Calculated properties

orthorhombic MgZnSnO4 (space group Imma, #74); r²SCANh (remark: without LO-TO splitting); highest-frequency Γ mode without LO–TO splitting: 671 cm-1
tetragonal NaAlTe2 (space group I4/mcm, #140); B3LYP (remark: without LO-TO splitting); highest-frequency Γ mode without LO–TO splitting: 342 cm-1
Ba3CaO4 (space group Amm2); PBE0 (remark: without LO-TO splitting); highest-frequency Γ mode without LO–TO splitting: 331 cm-1
tetragonal Al2GeTe (space group I-42d, #122); r²SCAN+rVV10 (remark: without LO-TO splitting); highest-frequency Γ mode without LO–TO splitting: 390 cm-1
monoclinic ZrWO4 (space group P2/c, #13); r²SCAN+U (remark: without LO-TO splitting); highest-frequency Γ mode without LO–TO splitting: 777 cm-1
tetragonal ZnBeO2 (space group I-42d, #122); r²SCANh (remark: without LO-TO splitting); highest-frequency Γ mode without LO–TO splitting: 729 cm-1
CsAsF4 (space group P21); PBE0 (remark: without LO-TO splitting); highest-frequency Γ mode without LO–TO splitting: 664 cm-1
tetragonal CsAgO (space group I4/mmm, #139); r2SCAN meta-GGA (remark: without LO-TO splitting); highest-frequency Γ mode without LO–TO splitting: 495 cm-1
tetragonal Sr4Ti3O10 (space group I4/mmm, #139); r²SCANh (remark: without LO-TO splitting); highest-frequency Γ mode without LO–TO splitting: 751 cm-1
orthorhombic ZnAlAsS (space group Pca21, #29); r²SCANh (remark: without LO-TO splitting); highest-frequency Γ mode without LO–TO splitting: 402 cm-1
cubic Zn3BeTe4 (space group P-43m, #215); HSEsol (remark: without LO-TO splitting); highest-frequency Γ mode without LO–TO splitting: 434 cm-1
AgZn2InS4 (space group I-4); HSE06 hybrid DFT (remark: without LO-TO splitting); highest-frequency Γ mode without LO–TO splitting: 322 cm-1
double perovskite barium lutetium tantalate; HSE06 hybrid DFT (remark: without LO-TO splitting); highest-frequency Γ mode without LO–TO splitting: 836 cm-1
tetragonal Hf2TiO6 (space group P42/mnm, #136); r²SCAN0 (remark: without LO-TO splitting); highest-frequency Γ mode without LO–TO splitting: 835 cm-1
chalcopyrite cadmium tin phosphide (space group I-42d, #122); r²SCANh (remark: without LO-TO splitting); highest-frequency Γ mode without LO–TO splitting: 354 cm-1
chalcopyrite silver gallium telluride; r²SCAN+rVV10 (remark: without LO-TO splitting); highest-frequency Γ mode without LO–TO splitting: 205 cm-1
tetragonal Ca2TiO4 (space group P4122, #91); r²SCANh (remark: without LO-TO splitting); highest-frequency Γ mode without LO–TO splitting: 692 cm-1
trigonal LaCu3S3 (space group P-31m, #162); HSE06 hybrid DFT (remark: without LO-TO splitting); highest-frequency Γ mode without LO–TO splitting: 319 cm-1
Ruddlesden-Popper Ba2ZrO4 (space group I4/mmm); r2SCAN meta-GGA (remark: without LO-TO splitting); highest-frequency Γ mode without LO–TO splitting: 533 cm-1
CdAlSbTe (space group Pmn21); HSEsol (remark: without LO-TO splitting); highest-frequency Γ mode without LO–TO splitting: 335 cm-1
orthorhombic MgZn2S3 (space group Cmc21, #36); B3LYP (remark: without LO-TO splitting); highest-frequency Γ mode without LO–TO splitting: 337 cm-1
orthorhombic BaMg2Se3 (space group Cmcm, #63); r²SCAN+rVV10 (remark: without LO-TO splitting); highest-frequency Γ mode without LO–TO splitting: 344 cm-1
rhombohedral Ba3Sr4O7 (space group R-3m, #166); HSE06 hybrid DFT (remark: without LO-TO splitting); highest-frequency Γ mode without LO–TO splitting: 444 cm-1
monoclinic InNb3O9 (space group P21, #4); r2SCAN meta-GGA (remark: without LO-TO splitting); highest-frequency Γ mode without LO–TO splitting: 958 cm-1
kyawthuite (bismuth antimonate) (space group C2/c, #15); r²SCANh (remark: without LO-TO splitting); highest-frequency Γ mode without LO–TO splitting: 800 cm-1; vs measured: highest zone-centre phonon 783 cm⁻¹ (powder, Raman)
triclinic K4MnO4 (space group P-1, #2); r2SCAN meta-GGA (remark: without LO-TO splitting); highest-frequency Γ mode without LO–TO splitting: 690 cm-1
double perovskite barium indium tantalate; r²SCAN0 (remark: without LO-TO splitting); highest-frequency Γ mode without LO–TO splitting: 851 cm-1
orthorhombic Sr2CoO3 (space group Immm, #71); r²SCAN+U+rVV10 (remark: without LO-TO splitting); highest-frequency Γ mode without LO–TO splitting: 548 cm-1
rhombohedral sodium hexahydroxyplatinate (Na2Pt(OH)6) (space group R-3, #148); r²SCAN+rVV10 (remark: without LO-TO splitting); highest-frequency Γ mode without LO–TO splitting: 3643 cm-1
cubic KY3F10 (space group Fm-3m, #225); r²SCAN0 (remark: without LO-TO splitting); highest-frequency Γ mode without LO–TO splitting: 510 cm-1
MgTa2O6 (space group Pnma); HSE06 hybrid DFT (remark: without LO-TO splitting); highest-frequency Γ mode without LO–TO splitting: 989 cm-1
tetragonal NaInSe2 (space group I-42d, #122); r²SCAN+rVV10 (remark: without LO-TO splitting); highest-frequency Γ mode without LO–TO splitting: 225 cm-1